When FeWCl5 in No. 12 is calculated with r2SCAN+U, the cell volume per atom is 24.9 Å3/atom. In the lab, FeWCl5 (C2/c) shows a volume of 22.21 Å³/atom (298 K, diffraction).

We ran r2SCAN on CeFe10Si2 in No. 12 and found that its cell volume per atom is 13.1 Å3/atom.